| crystal | symmetry | case | experiment | theory | remark | result |
|---|---|---|---|---|---|---|
| rhombohedral Bi$_2$Se$_3$ | - | two-dimensional crystal, 1L nanosheet | - | r2SCAN+D3(BJ) | - | ionization energy 6.2 eV |
| WSeTe | P$\bar{3}$m1 | two-dimensional crystal, thickness of 3 layers | - | HSE06@PBE | doubtful | conduction band minimum below the vacuum level 3.1 eV |
| TiP$_2$S$_6$ | Fdd2 | neutral interstitial Ti, 36 atoms/cell | - | rSCAN | doubtful: the moment doesn't fit the electron count, so bands are partly filled on this k-mesh | net spin magnetic moment per cell 2.676 μB; maximum site-projected spin moment 1.199 μB |
| Ge$_2$Si$_4$C | Cm | Ga on the Ge site (next to 2 Ge and 2 Si), 12.5% Ga doping | - | LDA | - | electronic DOS in a window of about ±0.4 eV centered on the Fermi energy 0.095 states/eV per atom |
| β-HgS | F-43m | Te substituting for S, 1 in 16 | - | GGA-PBEsol | - | substitution energy E$_{sub}$ 0.2 eV |
| Mg2Cl3Br | P-6m2 | (11-20) surface, 6.5 Å film | - | LDA | - | conduction band minimum below the vacuum level 4.1 eV |
| SnZr$_3$O$_4$F$_6$ | Fm$\bar{3}$m | - | - | GGA-PBEsol | - | harmonic average of the effective mass of holes over crystal directions 0.817 m_0 |
| NaBaP | P$\bar{6}$2m | - | volume 28.37 Å³/atom (diffraction) | r²SCAN | - | mean atomic volume 28 Å^3/atom |
| YSc$_2$N$_3$ | Immm | - | - | SevenNet-0 (machine-learned potential) | - | bulk modulus B 199 GPa |
| (110) TiMo surface | C2/m | slab thickness = 3.9 Å | - | GGA-PBE | - | WF 3.6 eV |
| Al$_3$InAs$_2$Sb$_2$ | Fmm2 | - | - | GGA-PBEsol | - | mean atomic volume 27 Å^3/atom |
| (100) ZrTiO$_4$ surface | C2/m | slab thickness = 10.4 Å | - | SevenNet-l3i5 (machine-learned potential) | - | specific surface energy 0.7 J m-2 |